- Ag2ZnSiO4 in Pc, substitutional Ru impurity at the Ag site (Ru_Ag) (site 2 of 2), with 12.5% ruthenium: DFT (r2SCAN) (remark: doubtful) maximum local spin moment 2.229 μ_B
- Na2NiSnO4 in P2/m: DFT (LDA) maximum local spin moment 1.499 μ_B
- Mo2VSe2Te4 in P3m1, substitutional Bi impurity at the Se site (Bi_Se) (site 1 of 2), on 1 of 8 sublattice sites: TM maximum local spin moment 1.168 μ_B
- cesium nickel bromide in P6_3/mmc: DFT (LDA) maximum local spin moment 1.321 μ_B
- K2CuPbN6O12 in Fmmm: DFT (r2SCAN) maximum local spin moment 0.538 μ_B
- gallium(I) tetrachloroaluminate in P2_1/c, substitutional O impurity at the Cl site (O_Cl) (site 2 of 4), on 1 of 16 sublattice sites: rVV10 (remark: doubtful: the result may have an error that comes from the set-up or the analysis) maximum local spin moment 0.196 μ_B
- (110) Ba2CaRuO6 surface in Fm-3m, 11.7 Å thick: HISS (remark: not the ground state) maximum local spin moment 1.910 μ_B
- (001) TiMnO4 surface in P2/c, 7.3 Å thick: PBEsol+U (remark: not the ground state) maximum local spin moment 3.020 μ_B
- Ca2TeCl2 in P-3m1, Br substituting for Te, 1 in 6: r2SCAN+D3(BJ) maximum local spin moment 0.046 μ_B
- CaV2O5 in P21/m: SCAN maximum local spin moment 0.987 μ_B
- ZnMnSiO5 in P-1: DFT (r2SCAN) (remark: not the ground state) maximum local spin moment 2.643 μ_B
- TbHO2 in P21/m: DFT (r2SCAN) maximum local spin moment 5.825 μ_B; vs observed: ordered moment 8.02 μB (for Tb, at 4.2 K, by neutron diffraction, on a powder)
- Sr2Ru3O8 in C2/m: HISS maximum local spin moment 1.453 μ_B
- TaPO5 in P4/nmm, neutral P vacancy (V_P), 28-atom supercell: DFT (r2SCAN) (remark: doubtful: differences from other cells or methods may come from unequal k-meshes, smearings or other settings) maximum local spin moment 1.077 μ_B
- KTlInTiCl6 in R3: hybrid DFT (HSE06) maximum local spin moment 0.880 μ_B
- gadolinium pyrosilicate in P2_1/c: DFT-PBEsol maximum local spin moment 6.861 μ_B